Computed values

According to DD-r2SCANH with spin-orbit coupling, CaGe6N8 (space group Imm2) has a calculated bandgap energy of 4.89 eV. According to HSE06 hybrid DFT, Li7NbO6 (space group No. 1) has a calculated bandgap energy of 5.51 eV. According to HSE06 hybrid DFT, Tl2HfTe3 (space group P21/m) has a calculated bandgap energy of 0.49 eV. According to HSEsol, chalcopyrite-ordered GaSb0.5As0.5 has a calculated bandgap energy of 1.08 eV. When GaSb0.5As0.5 (alloy, F-43m) is measured, the band gap is 0.81 eV. According to an optimally tuned hybrid, Rb5ErO4 (space group Pmmn) (remark: 4f levels left out) has a calculated bandgap energy of 4.32 eV. According to an optimally tuned hybrid with spin-orbit coupling, Ca2Zr3O8 (space group No. 12) has a calculated bandgap energy of 6.30 eV. According to HSE06+D3, P2S3 (space group No. 62) has a calculated bandgap energy of 1.18 eV. According to r2SCAN meta-GGA, CaAu2Si2 (space group No. 139) has a calculated bandgap energy of 0.00 eV. At the r2SCANh level, Zn2Ti3O8 (space group No. 186) shows a calculated bandgap energy of 3.70 eV. According to r2SCAN+rVV10, Na3SbO4 (space group No. 13) has a calculated bandgap energy of 3.09 eV. At the r2SCANh level, Ag6(TeO6)(O2) (space group No. 2) shows a calculated bandgap energy of 1.35 eV. At the GW (G0W0 from r2SCAN) level, β-Si3N4 shows a calculated bandgap energy of 6.76 eV. In the lab, Si3N4 (amorphous) shows a band gap of 5.0 eV (stoichiometric). At the optB86b-vdW level, Pb4Bi (space group No. 166) shows a calculated bandgap energy of 0.00 eV. According to r2SCAN+rVV10, Ba2SrThTe7 (space group Imm2) has a calculated bandgap energy of 0.19 eV. At the r2SCAN+U level, Cu2MgO3 (space group No. 59) shows a calculated bandgap energy of 2.03 eV. In the lab, it shows a band gap of 1.0 eV. At the r2SCAN meta-GGA level, CuInTeS (space group No. 9) shows a calculated bandgap energy of 0.44 eV.